MACE-MPA-0 (machine-learned potential) run on Sc2CaSnO6 (space group R3) finished: shear modulus (Hill average) = 68.75 GPa, Young's modulus (Hill average) = 178.2 GPa, elastic constant C11 = 257.4 GPa, elastic constant C12 = 119.1 GPa, elastic constant C13 = 88.75 GPa, elastic constant C33 = 213.8 GPa
MACE-MPA-0 (machine-learned potential) run on AgNiAsBr (space group R3m), at 4.5 GPa finished: volume = 19.3 Å³/atom
PBEsol run on HfNbO4 (space group P-4m2) finished: density of states within about 0.2 eV of the Fermi level = 0.642 states/eV per atom
LDA run on B2 NiAl (space group Pm-3m), +2% uniaxial strain along [111], other dimensions held finished: lowest optical phonon at the zone centre (negative if imaginary) = 281.6 cm⁻¹
PBE run on orthorhombic MnP (space group Pnma), +1.5% uniaxial strain along [010] finished: volume = 12.0 Å³/atom; vs measured: unstrained MnP (Pnma): volume 12.34 Å³/atom (diffraction)
PW91 run on Y2Co2O3S3 (space group P-4m2) finished: net moment = 0.13 μB/atom
vdW-DF-cx run on WSTe (space group R3m), at 2 GPa finished: mean electron mass = 0.43 m_e
PBEsol run on Ru (remark: without LO-TO splitting) finished: top optical phonon = 264 cm-1
GFN1-xTB (tight binding) run on Ag2I3 (space group R-3c), at 4.5 GPa finished: volume = 29.3 Å³/atom
HSE06 run on Al2PAs (space group R3m) finished: calculated smallest direct gap = 2.923 eV
PBEsol run on ScNbO4 (space group P-4m2), at 5 GPa finished: calculated band gap = 1.83 eV; vs measured: ScNbO4 (monoclinic wolframite-type, P2/c) at ambient pressure: band gap 4.8 eV (powder, UV-vis diffuse reflectance)
PW91 run on In2NTe (space group R-3m) finished: density of states within about 0.2 eV of the Fermi level = 0.407 states/eV per atom, mean Fermi velocity = 6.753 10⁵ m/s
PBE run on MgLa3 (space group Pm-3m) finished: energy of formation = -0.05 eV/atom
PBE run on 3C-SiC, +1.5% biaxial strain in the (110) plane (remark: without LO-TO splitting) finished: top optical phonon = 766 cm-1; vs measured: unstrained SiC (3C (zinc blende), F-43m): highest zone-centre phonon 797.5 cm⁻¹ (292 K, FTIR reflectance)
PBE run on SnGeSi2O8 (space group P3), at 6 GPa finished: calculated band gap = 2.89 eV
LAK run on Li2Fe2PAs (space group P4mm), spins alternating (110) planes finished: net moment = 0.00 μB/atom